B3LYP predicts that S1 Se1 Zn2 [P3m1] (ε$_{biaxial}$ = +3%, strain plane (0001)) has a calculated widest gap in the density of states around E$_F$ of 3.084 eV and a calculated occupied-unoccupied gap of 3.084 eV.
PBE gives Cl substituting for Se (site 1 of 2) in Zn3SSe2 [P3m1] (1 in 8) a calculated widest gap in the density of states around E$_F$ of 1.189 eV and a calculated occupied-unoccupied gap of 0.000 eV.
PBEsol predicts that P on the O site (site 3 of 8) in Nb1 O8 Ta1 Y2 [P1] (1 of 16 replaced) has a calculated widest gap in the density of states around E$_F$ of 0.973 eV and a calculated occupied-unoccupied gap of 0.305 eV.
revPBE gives a neutral P vacancy (next to 2 Al and 2 In) in Al2 In1 P3 [Imm2] (calculated in a cell of 30 atoms) a calculated widest gap in the density of states around E$_F$ of 0.937 eV and a calculated occupied-unoccupied gap of 0.087 eV.
r2SCAN predicts that Mo3 S8 W1 [P$\bar{6}$m2] has a calculated widest gap in the density of states around E$_F$ of 0.956 eV and a calculated occupied-unoccupied gap of 0.956 eV.
HSE06 gives Al substituting for Ge in a sheet of SnGeSSe3 (25% Al) a calculated widest gap in the density of states around E$_F$ of 0.518 eV and a maximum site-projected spin moment of 0.117 μB.
r2SCAN gives a neutral Al-on-Ga antisite defect (site 2 of 2) in Al1 Ga4 Sb5 [Cm] (calculated in a cell of 30 atoms) a calculated widest gap in the density of states around E$_F$ of 0.745 eV and a calculated occupied-unoccupied gap of 0.745 eV. In the lab, Al0.2Ga0.8Sb (alloy, F-43m) shows a band gap of 0.94 eV (300 K, cast ingot, p-type 8.6e17 to 2.8e18 cm-3, optical).
PBEsol predicts that Ba on the La site in K1 La1 O6 Ti2 [P4/mmm] (1 of 4 replaced) has a calculated widest gap in the density of states around E$_F$ of 1.903 eV and a calculated occupied-unoccupied gap of 0.000 eV.
r2SCAN predicts that Sn substituting for In (4-fold site) in InGaS3 [P1] (1 in 6) has a calculated widest gap in the density of states around E$_F$ of 0.990 eV and a calculated occupied-unoccupied gap of 0.000 eV. In experiments on undoped InGaS3 (P61), the band gap is 2.73 eV (imaging spectroscopic ellipsometry).
HSE06 gives zinc-blende gallium phosphide [F$\bar{4}$3m] a calculated widest gap in the density of states around E$_F$ of 2.380 eV and a calculated occupied-unoccupied gap of 2.380 eV. Experiment gives GaP (F-43m) a band gap of 2.24 eV (sphalerite, 298 K).
B3LYP gives Ca1 Si1 Sr1 [Pnma] a calculated widest gap in the density of states around E$_F$ of 1.399 eV and a calculated occupied-unoccupied gap of 1.399 eV.
PBE predicts that Si substituting for B in a sheet of BN (1 in 16) has a calculated widest gap in the density of states around E$_F$ of 1.653 eV and a calculated occupied-unoccupied gap of 1.605 eV.
PBEsol gives Ruddlesden–Popper Ba$_3$Zr$_2$O$_7$ a calculated widest gap in the density of states around E$_F$ of 3.151 eV and a calculated occupied-unoccupied gap of 3.151 eV.
HSE06 predicts that InGa2P2As [P3m1] has a calculated widest gap in the density of states around E$_F$ of 1.633 eV and a calculated occupied-unoccupied gap of 1.633 eV.
HSE06@PBE gives a neutral Si interstitial in SiO2 [C2] (24-atom cell) a calculated widest gap in the density of states around E$_F$ of 4.050 eV and a calculated occupied-unoccupied gap of 4.050 eV. Experimentally, undoped SiO2 (amorphous) has a band gap of 8.9 eV (approximate).
PBEsol gives C4 Ca1 Mg1 [Cm] a calculated widest gap in the density of states around E$_F$ of 1.973 eV and a calculated occupied-unoccupied gap of 1.973 eV.
PBE0@PBE predicts that Lu on the Y site in F4 Rb1 Y1 [R$\bar{3}$m] (1 of 4 replaced) has a calculated widest gap in the density of states around E$_F$ of 10.04 eV and a calculated occupied-unoccupied gap of 10.04 eV.
MS2 gives Se on the P site (next to 3 Al and 1 In) in Al1 As1 In2 P2 [P3m1] (1 of 8 replaced) a calculated widest gap in the density of states around E$_F$ of 0.631 eV and a calculated occupied-unoccupied gap of 0.000 eV.
PBE predicts that Mo1 S2 Se2 W1 [P3m1] has a calculated widest gap in the density of states around E$_F$ of 0.649 eV and a calculated occupied-unoccupied gap of 0.649 eV. Experiment gives Mo1 S2 Se2 W1 (alloy, P63/mmc) an optical gap of 1.74 eV (nanostructure, UV-Vis absorbance).
PBEsol gives Ge1 O5 Sr1 Ti1 [P2$_1$/c] a calculated widest gap in the density of states around E$_F$ of 2.961 eV and a calculated occupied-unoccupied gap of 2.961 eV.
r2SCAN predicts that Ga3 In1 N4 [P6$_3$mc] has a calculated widest gap in the density of states around E$_F$ of 1.536 eV and a calculated occupied-unoccupied gap of 1.536 eV. Measurements on In0.25Ga0.75N (alloy, wurtzite, P63mc) find a band gap of 2.71 eV (film, spectroscopic ellipsometry).
PBEsol gives a neutral native N interstitial in In1 N2 Sc1 [P3m1] (calculated in a cell of 36 atoms) a calculated widest gap in the density of states around E$_F$ of 0.787 eV and a calculated occupied-unoccupied gap of 0.293 eV.
HSE06@PBE gives Cd1 Mg3 S4 [Pm$\bar{3}$m] a calculated widest gap in the density of states around E$_F$ of 1.398 eV and a calculated occupied-unoccupied gap of 1.398 eV.
HSE06 predicts that Pb on the Ba site in Ba1 Ca1 O6 Ti2 [Amm2] (1 of 4 replaced) has a calculated widest gap in the density of states around E$_F$ of 3.745 eV and a calculated occupied-unoccupied gap of 3.745 eV.
revTPSS predicts that Sb substituting for Si in Mg2SnSiO6 [R3] (1 in 4) has a calculated widest gap in the density of states around E$_F$ of 2.631 eV and a calculated occupied-unoccupied gap of 0.000 eV.
PBEsol predicts that Cd on the Ca site in calcium selenate [I4$_1$/a] (1 of 4 replaced) has a calculated widest gap in the density of states around E$_F$ of 2.670 eV and a calculated occupied-unoccupied gap of 2.670 eV.
PBEsol gives InGa5Al2N8 [I-4m2] a calculated widest gap in the density of states around E$_F$ of 1.724 eV and a calculated occupied-unoccupied gap of 1.724 eV.
HSE06@PBE gives a neutral native O interstitial in monoclinic hafnium oxide [P2$_1$/c] (calculated in a cell of 24 atoms) a calculated widest gap in the density of states around E$_F$ of 5.720 eV and a calculated occupied-unoccupied gap of 5.720 eV. In the lab, undoped HfO2 (monoclinic, P21/c) shows a band gap of 6.0 eV (approximate).
r2SCAN gives a neutral native Si interstitial in C5 Pb1 Si4 [I$\bar{4}$] (calculated in a cell of 30 atoms) a calculated widest gap in the density of states around E$_F$ of 0.381 eV.
PBEsol gives a neutral O vacancy in Al1 In1 O3 [R3c] (calculated in a cell of 40 atoms) a calculated widest gap in the density of states around E$_F$ of 1.625 eV and a calculated occupied-unoccupied gap of 1.625 eV.
GFN1-xTB (tight binding) predicts that Ge1 Si2 [I$\bar{4}$m2] has a calculated widest gap in the density of states around E$_F$ of 0.375 eV and a calculated occupied-unoccupied gap of 0.375 eV.
HSE06+D4 gives a neutral In vacancy (site 3 of 3) in Al1 In1 N2 [Cm] (calculated in a cell of 36 atoms) (remark: doubtful) a calculated widest gap in the density of states around E$_F$ of 0.285 eV. In the lab, Al0.5In0.5N (alloy, wurtzite, P63mc) shows an optical gap of 2.56 eV (film, sputtered on sapphire, degenerate n-type 10^20-10^21 cm-3, Burstein-Moss shifted).